Calculated properties

formula	symmetry	system	observed	theory	volume per atom [A^3/atom]
FeCaOSe	P2_1	-	-	HSE06	19.2
CdMg2O3	P-3m1	pressure: 6 GPa	-	HSE12	10.1
Co4Mn3Ge	I4/mmm	+0.8% isotropic strain within the (100) plane	-	PBEsol	11.3
V2C	R-3m	-	V2C (Pbcn): volume = 10.99 Å³/atom (diffraction)	GAM	10.8
NbTiO4	I-4m2	-	-	MACE-MPA-0 (machine-learned potential)	12.5
In3SeS	P2/m	-	-	r²SCAN+SOC	25.9
MgHgSn2P4	I-4	-	-	vdW-DF3-opt1	25.3
TiBaAsPS8	P3	-	-	PBEsol	21.6
PbSe2	I4/mcm	uniaxially strained by +0.75% along [100]	-	sX-LDA	25.9
AlY2Si2	Immm	-0.5% isotropic strain within the (001) plane	unstrained AlY2Si2 (Immm): volume = 20.17 Å³/atom (diffraction)	PET-OMAD-S (machine-learned potential)	19.7
WSe3	Pm-3m	+1.6% isotropic strain within the (001) plane	-	PBEsol	30.0
MnCaS2O8	C2/m	-	-	CHGNet 0.3.0 (machine-learned potential)	13.5
scheelite NbYO4	-	-	NbYO4 (C2/c): volume = 12.36 Å³/atom (diffraction)	SevenNet-0 (machine-learned potential)	12.8
HfCr2N	P4/nmm	-	-	r2SCAN	11.8
ordered Cs0.5Rb0.5VN2	F-43m	uniaxially strained by +2% along [110]	-	PET-OMAD-S (machine-learned potential)	17.7
Al7ZnSr2	P-4m2	-	-	mBEEF	21.9
ordered PTeSe0.5S0.5	P-1	-	-	r2SCAN	29.1
Zn2Ni4La	I4/mmm	-	-	PET-OMat-S (machine-learned potential)	14.5
Mo5V3	P4/mmm	-1% isotropic strain within the (001) plane	-	PBEsol	14.2
AuNaO2	C2/m	-	-	vdW-DF	14.5
BaSrGe	F-43m	-	-	HSE06	40.7
B-type Sc2O3	-	-	Sc2O3 (Ia-3): volume = 11.96 Å³/atom (diffraction)	HSE06	11.0
LiCuInAlTeS3	P1	-	-	vdW-DF2	24.6
Sn2InPd9	P-3m1	-	-	HSE06	16.0
PbGe2Te3	Cm	+2% isotropic strain within the (001) plane	-	PBEsol	29.4
BaCuSeF	P4/nmm	-	-	r2SCAN	20.4
IrCr7	I4/mmm	-	-	PET-OMat-S (machine-learned potential)	12.0
Cu4PtNb	F-43m	+0.8% isotropic strain within the (110) plane	-	HSE06	13.1
ordered Sn0.25Si0.25Ge0.5	Pmm2	pressure: 1.5 GPa	-	HSEsol	23.9
TaHf3N	Pm-3m	-	-	r2SCAN	17.4
ordered Cs0.5Rb0.5S	Imm2	-	-	LDA	36.4
GaHgCdAgTe4	I-4	-	-	PET-OMAD-S (machine-learned potential)	32.2